Within PBEsol, SnSi5Ge6 (C2) (-1% biaxial strain in the (010) plane) is found to have a me* of 0.26 m_0. CeAg2P2 (P4/nmm) was studied in SCAN, where its calculated energy gap equals 0.00 eV. V7PbO12 (C2/m) was studied in PBE+U, where its magnetic moment equals 0.15 μB per atom. Within PBEsol, NaLiNb2O6 (R3) (+1.5% shear strain between [0001] and [11-20]) is found to have a me* of 1.16 m_0. Within LDA, HfSSe (P3m1) (+1.5% uniaxial strain along [1-100], other dimensions held) is found to have a strain-induced change in total energy of 1.647 meV atom⁻¹ and an applied uniaxial stress (σ > 0 for tension) of 2.029 GPa. Sr2ZrSnO6 (Pmm2) was studied in PBEsol, where its heat of formation equals -2.85 eV per atom. pyrochlore Hg2Ta2O7 was studied in LDA (VWN) (remark: doubtful), where its directional harmonic mean hole mass ⟨1/mh*⟩⁻¹ equals 1.200 m_0. SbGaAs2 (R3m) was studied in SevenNet-0+D3(BJ) (machine-learned potential) (remark: doubtful: the cell is unstable against strain in DFT), where its B0 equals 49 GPa. Within PBE, pyrophanite (manganese metatitanate) is found to have a lattice parameter a of 5.142 Å, a c of 14.33 Å, a D_calc of 4.579 g/cc, a mean nearest-neighbour (NN) spacing of 1.934 Å, a min. Ti–1NN distance of 1.894 Å and a maximum distance from Ti to its first-shell neighbors of 2.117 Å. In the lab, it shows a = 5.139, c = 14.283 Å (diffraction) and a density of 4.54 g/cm³ (pyrophanite, specific gravity of mineral). Within TPSS, ordered Hf0.5Zr0.5O2 (P4/mmm) is found to have a calculated energy gap of 3.49 eV. AlB4N3P2 (Cm) was studied in r2SCAN+D3(BJ), where its me* equals 0.52 m_0. Zr3N (R-3c) (-2.25% biaxial strain in the (0001) plane, other dimensions held) was studied in PET-OMAD-S (machine-learned potential), where its strain-induced change in total energy equals 16.90 meV atom⁻¹ and its direction-averaged in-plane stress σip (positive for tension) equals -7.276 GPa. Within PET-OMat-S (machine-learned potential), 2H-barium cobaltate (P63/mmc) (+1% biaxial strain in the (0001) plane) is found to have a mean atomic volume of 13.9 A^3/atom. Experiment gives unstrained BaCoO3 (P-6m2) a volume of 13.11 Å³/atom (diffraction). Within MACE-MPA-0+D3(BJ) (machine-learned potential), SnSi7C8 (Cm) is found to have a Debye temperature ΘD from the average sound velocity of 898.4 K. ScTaO4 (scandium orthotantalate) (Cmmm) (at 15 GPa) was studied in PBEsol, where its lattice parameter a equals 6.519 Å, its lattice constant b equals 6.641 Å, its c equals 3.074 Å, its D_calc equals 7.234 g/cc, its mean nearest-neighbour (NN) spacing equals 1.965 Å and its mean distance between the scandium site and the 6 closest atoms equals 2.042 Å. Within PET-OMat-S (machine-learned potential), delta1-molybdenum mononitride (+1.5% biaxial strain in the (0001) plane) is found to have a strain-induced change in total energy of 6.781 meV atom⁻¹ and a direction-averaged in-plane stress σip (positive for tension) of 7.084 GPa.